First-principles data

crystal  symmetry  system  method  remark  result  experimental value
24R-ZnS  R3m  -  PBE  -  volume 20.2 Å3/atom  ZnS (4-layer polytype, P63mc): volume = 19.81 Å³/atom (diffraction)
ordered Hf$_{0.5}$Zr$_{0.5}$O$_{2}$  R$\bar{3}$m  -  PBEsol  -  volume 10.7 Å3/atom  -
NaCl-type CaSe  -  -  r2SCAN  -  T$_{m}$ 2503 K  melting point = 1400 °C
Hf$_{2}$ZrNbN$_{4}$  Pmm2  -  MACE-MPA-0 (machine-learned potential)  -  K$_{0}$ 269 GPa  -
Na$_{6}$SiS  P$\bar{6}$m2  -  PBEsol  -  E$_{form}$ -0.27 eV atom⁻¹  -
CuAu-ordered Al$_{0.5}$In$_{0.5}$As  P$\bar{4}$m2  uniaxial strain ε = +0.8% along [110]  PBEsol+D3  -  volume 24.9 Å3/atom  -
delafossite CuAlO$_{2}$  R$\bar{3}$m  -  PBE  doubtful  hole conductivity effective mass (directional harmonic mean) 2.171 m0  hole mass = 0.9 m_e (delafossite 3R, single crystal, in the basal plane, 300 K, ARPES)
ordered Sn$_{1.5}$Ge$_{1.5}$N$_{4}$  R3  -  PBE  -  volume 13.5 Å3/atom  -
Cr$_{3}$Fe$_{3}$Bi$_{2}$  P$\bar{6}$m2  -  PBE  -  lattice parameter along the a axis 5.848 Å; cell length c 4.343 Å; crystallographic density D$_{x}$ 9.572 g/cc; average nearest-neighbor distance 2.477 Å  -
rock-salt LiCl  -  +2.4% (110) biaxial strain  PBE  -  electron band mass 0.47 m0  -
VNiSi  F$\bar{4}$3m  -  SevenNet-l3i5 (machine-learned potential)  -  volume 13.7 Å3/atom  -
K$_{2}$CuBiBr$_{6}$  Fm$\bar{3}$m  -  HSE06  -  calculated bandgap energy 1.60 eV  -
FeCo$_{2}$Pt  C2/m  -  SCAN  -  volume 12.5 Å3/atom  -
LiCrS$_{2}$  C2/m  +1.6% (001) biaxial strain  PBEsol  -  largest atomic spin magnetic moment 2.691 Bohr magnetons; energy difference ΔE with respect to the unstrained lattice 3.640 meV/atom; average in-plane stress (tensile positive) 2.537 GPa  unstrained LiCrS2 (phase not stated): ordered moment = 2.26 μB (for Cr, 4.2 K)
beta-InSe  -  at 0.5 GPa  PBE+D4  -  volume 29.2 Å3/atom  -
MgCo$_{5}$O$_{6}$  Cm  -  PBE  -  E$_{form}$ -0.99 eV atom⁻¹  -
ordered CdSe$_{0.5}$S$_{0.5}$  Pmn2$_{1}$  +1% (001) biaxial strain  PBE  doubtful  mean clamped-ion dielectric constant 7.517; n$_{avg}$ (long-wavelength limit, mean over directions) 2.742  CdSe0.5S0.5 (alloy, P63mc): refractive index = 2.35 (film, transmission)
Ta$_{5}$C$_{2}$N$_{3}$  R$\bar{3}$m  -  PET-OMat-S (machine-learned potential)  -  K$_{0}$ 308 GPa  -
Co  Fm$\bar{3}$m  -  r2SCAN  -  density of states within about 0.2 eV of the Fermi energy 0.641 states/eV per atom; ⟨v$_{F}$⟩ 5.477 10⁵ m/s; near-E$_{F}$ spin polarization -59.98 %; shear modulus (VRH average) 112.5 GPa; Young's modulus (Voigt–Reuss–Hill average) 287.9 GPa; elastic tensor component C$_{11}$ 296.2 GPa  Young's modulus = 199.7 GPa (β (fcc), 298 K), C11 = 225 GPa (298 K); Co (ε, hexagonal, P63/mmc): shear modulus = 76 GPa
PbS  Cmcm  -  rev-vdW-DF2  -  E$_{form}$ -0.63 eV atom⁻¹  PbS (Fm-3m): formation enthalpy = -100 kJ/mol (298 K)
ordered Sn$_{0.1}$Si$_{0.4}$Ge$_{0.5}$  I$\bar{4}$m2  -1.5% (001) biaxial strain  GFN1-xTB (tight binding)  doubtful: the gap is so narrow that the bands may be inverted  electron band mass 0.33 m0  -
ZrNb2V3N6  P3m1  -  PET-OMAD-S (machine-learned potential)  -  volume 9.6 Å3/atom  -
InS  R3m  -  PET-OMat-S+D3(BJ) (machine-learned potential)  without LO-TO splitting  top zone-centre optical mode 287 cm^-1  InS (Pnnm): highest zone-centre phonon = 317.6 cm⁻¹ (single crystal, 300 K, Raman scattering)
LuCdGe  P6$_{3}$/mmc  in the unit cell of LuAuGe  PBE  -  calculated bandgap energy 0.00 eV  -
MnFePt$_{6}$  P4/mmm  uniaxial strain ε = +1% along [110]  r2SCAN  -  average strain perpendicular to the loading direction -0.317 %  -
AlI$_{3}$O$_{9}$  P6$_{3}$  -  PBEsol  -  lattice parameter along the a axis 8.931 Å; cell length c 5.169 Å; crystallographic density D$_{x}$ 5.132 g/cc; average nearest-neighbor distance 1.840 Å  -
ordered W$_{0.5}$Mo$_{0.5}$SeTe  P$\bar{6}$m2  -  rev-vdW-DF2  -  lattice parameter along the a axis 3.412 Å; cell length c 13.62 Å; crystallographic density D$_{x}$ 8.378 g/cc; average nearest-neighbor distance 2.640 Å  -
TaMoS$_{2}$Te$_{2}$  P$\bar{6}$m2  uniaxial strain ε = -1.6% along [0001]  rev-vdW-DF2  -  lattice parameter along the a axis 3.324 Å; cell length c 13.34 Å; crystallographic density D$_{x}$ 7.757 g/cc; average nearest-neighbor distance 2.626 Å; shortest Te–X distance (X in the first shell) 2.805 Å; longest center-to-vertex distance in the Te coordination polyhedron 2.805 Å  -
CoPd$_{3}$GeSi$_{3}$  Pm  -  PBEsol  -  density of states within about 0.2 eV of the Fermi energy 0.284 states/eV per atom  -
NaGaF$_{4}$  I$\bar{4}$m2  -  PET-MAD-S 1.6 (machine-learned potential)  -  volume 12.8 Å3/atom  -
Re2SeTe3  P3m1  -  PBEsol  doubtful: it includes the strain energy of another functional's geometry  E$_{form}$ 0.13 eV atom⁻¹  -
PdSi  P213  -  PBE  -  K$_{0}$ 149 GPa  -